## zinc-blende InP in F-43m
HSE06 hybrid DFT results
calculated smallest direct gap: 1.205 eV
measured: band gap 1.35 eV (sphalerite, at Γ)

## ordered Mg0.5Zn0.5O in P4/mmm, +1.5% uniaxial strain along [110]
HSE06@PBE results
calculated smallest direct gap: 4.459 eV
measured: Mg0.5Zn0.5O (alloy, P63mc): band gap 4.5 eV (film)

## Ba2PbSnH8 in P4mm
revPBE results
remark: doubtful: the gap is so narrow that the bands may be crossed or inverted
calculated smallest direct gap: 0.134 eV

## 2H β-gallium selenide, -1.2% biaxial strain in the (0001) plane
HSE06 hybrid DFT results
calculated smallest direct gap: 2.019 eV
measured: unstrained GaSe (P63/mmc): smallest direct gap 1.97 eV (powder, diffuse reflectance)

## MgZnW2O8 in P2, +2% biaxial strain in the (001) plane
revPBE results
calculated smallest direct gap: 3.201 eV

## ordered Ga1.5Al0.5O3 in R3, +1.5% biaxial strain in the (0001) plane
GLLB-SC results
calculated smallest direct gap: 4.981 eV
measured: Ga1.5Al0.5O3 (alloy, monoclinic beta, C2/m): band gap 5.15 eV (film, XPS energy loss onset)

## HfCl4 (hafnium tetrachloride) in P2/c
rev-vdW-DF2 results
calculated smallest direct gap: 3.868 eV

## CuPt-ordered InAlP2 in R3m
DFT (PBEsol) results
calculated smallest direct gap: 1.542 eV
measured: Al0.5In0.5P (alloy, F-43m): smallest direct gap 2.69 eV (film, 5 K)

## Ta2NbVO10 in Pm, -1.5% uniaxial strain along [001]
HSEsol results
calculated smallest direct gap: 3.157 eV

## ordered W0.5Mo0.5O3 in Amm2, at 6 GPa
DFT (PBEsol) results
calculated smallest direct gap: 1.292 eV

## hexagonal diamond silicon, +0.5% biaxial strain in the (10-10) plane
HSE06@PBE results
calculated smallest direct gap: 1.610 eV
measured: unstrained Si (Fd-3m): smallest direct gap 3.4 eV (298 K, at Γ)

## SnPtSe2S2, isolated sheet, +3% biaxial strain in its plane
GLLB-SC results
calculated smallest direct gap: 1.891 eV

## ordered SrHf0.5Zr0.5O3 in Pmm2, at 3 GPa
PBE0@PBE results
calculated smallest direct gap: 6.457 eV

## cubic strontium zirconate in Pm-3m
GW (G0W0@PBE) results
calculated smallest direct gap: 5.184 eV

## SiO2 in P6222, +1% biaxial strain in the (10-10) plane
HSE06@PBE results
calculated smallest direct gap: 7.651 eV
measured: unstrained SiO2 (P42/mnm): optical gap 8.75 eV (single crystal, 290 K, optical absorption threshold)

## In4AlAs5 in Cm
HSEsol results
calculated smallest direct gap: 0.769 eV

## YScAlN3 in P3m1, -0.8% uniaxial strain along [1-100]
DFT (PBE) results
calculated smallest direct gap: 1.531 eV

## ordered Hf0.5Zr0.5SiO4 in C222, -0.5% uniaxial strain along [100]
HSE06@PBE results
calculated smallest direct gap: 5.466 eV

## cubic potassium hexachlorotellurate in Fm-3m, at 1 GPa
B3LYP results
calculated smallest direct gap: 3.841 eV

## ordered Ba0.5Ca0.5HfO3 in P4/mmm, on the lattice of BaPbHf2O6
DFT-LDA results
calculated smallest direct gap: 3.744 eV

## MgSiO3 (magnesium metasilicate) in C2/m
DFT (PBEsol) results
calculated smallest direct gap: 5.050 eV
measured: MgSiO3 (enstatite, Pbca): band gap 8.8 eV (300 K, normal-incidence specular reflectance)

## zinc-blende ZnS, -1% uniaxial strain along [111]
HSE06@PBE results
calculated smallest direct gap: 3.374 eV
measured: unstrained ZnS (zinc blende, F-43m): band gap 3.7 eV

## Sr3HfZr2O9 in P4/mmm
revTPSS results
calculated smallest direct gap: 3.803 eV

## wurtzite indium nitride in P6_3mc, -1.5% biaxial strain in the (0001) plane
PBE0 results
calculated smallest direct gap: 1.421 eV
measured: unstrained InN (P63mc): band gap 0.7 eV (300 K, direct)

## WSSe in P6_3mc, on the lattice of ReSSe
DFT (PBE) results
calculated smallest direct gap: 1.812 eV
measured: WSSe (alloy, P63/mmc): optical gap 1.77 eV (1 layer, micro-photoluminescence peak)

## Al3P2As in P3m1, -3.6% biaxial strain in the (0001) plane, other dimensions held
HSE06@PBE results
calculated smallest direct gap: 3.102 eV

## SnS2 (tin disulfide) in Fd-3m
DFT (PBEsol) results
calculated smallest direct gap: 1.090 eV
measured: SnS2 (CdI2 type, P-3m1): smallest direct gap 2.88 eV (single crystal, forbidden direct transitions, optical absorption)

## SnCdSe2, isolated sheet, on the lattice of SnHgSe2
HSE06@PBE results
calculated smallest direct gap: 2.589 eV

## ordered Cs2Na0.5Li0.5SbCl6 in I4/mmm, -1% uniaxial strain along [001]
HSE06@PBE results
calculated smallest direct gap: 1.813 eV

## HfZr2TiO8 in C222
HSEsol results
calculated smallest direct gap: 4.572 eV

## Ta2O5 (tantalum pentoxide) in Pmm2
DFT (PBEsol) results
calculated smallest direct gap: 2.613 eV
measured: Ta2O5 (Amm2): band gap 4.0 eV (powder, diffuse reflectance)

## ZrNF (zirconium nitride fluoride) in F-43m, +0.5% uniaxial strain along [001]
HSE06@PBE results
calculated smallest direct gap: 5.450 eV